Simulation summary

compound & symmetry & system & expt. & functional & remark & E$_{vac}$ − E$_{VBM}$ [eV] \\
\hline
NaLi$_2$LaP$_2$(11-20) surface & P-3m1 & 4.3 Å thick layer & - & MS0 & - & 3.78 \\
Bi$_3$TeSe$_3$(010) surface & P2$_1$/m & 8.1 Å thick layer & - & HSE06 hybrid DFT & - & 5.06 \\
BaZnO2 & Pna21 & (010) surface, 11.0 Å film & - & r2SCAN meta-GGA & - & 3.80 \\
SrTcO3 & C2/m & (100) surface, 6.1 Å film & - & SOGGA & - & 3.07 \\
NaLiTe(010) surface & Pnma & 6.8 Å thick layer & - & HSE06 hybrid DFT & - & 5.27 \\
Bi2S2Se & R-3m & sheet, 2 layers & - & N12-SX & - & 6.69 \\
AgTl$_3$Te$_2$(100) surface & P2$_1$/c & 9.9 Å thick layer & - & TM & - & 4.43 \\
W$_2$Mo$_3$S$_2$Se$_8$ & Cm & atomically thin sheet, 2 monolayers & - & r²SCAN+D3(BJ)-ATM & - & 5.33 \\
SnSeTe & Pnma & (010) surface, 8.0 Å film & - & WC & - & 4.82 \\
Al3PAs2 & P63mc & (10-10) surface, 10.3 Å film & - & DFT (PBEsol) & - & 5.40 \\
Ge$_5$Si(100) surface & P2$_1$ & 11.8 Å slab, dangling bonds saturated with H & - & DFT (PBEsol) & - & 4.83 \\
ordered Cd$_{0.2}$Zn$_{0.8}$Te(010) surface & Cm & 4.3 Å thick layer & - & r2SCAN meta-GGA & - & 5.61 \\
BaCa$_2$Br$_6$(11-20) surface & P-31m & 11.0 Å thick layer & - & DFT (PBEsol) & - & 6.99 \\
GeS & P3m1 & sheet, 2 layers & GeS (orthorhombic (GeS-type, Pnma)): ionisation energy 5.7 eV (photoemission) & HSE06 hybrid DFT & doubtful & 6.77 \\
ZrSHCl & R3m & atomically thin sheet, 1 monolayer & - & HSE06+D3 & doubtful & 7.34 \\
Ge$_6$SiC(11-20) surface & R3m & 7.6 Å thick layer & - & HSE06 hybrid DFT & - & 4.98 \\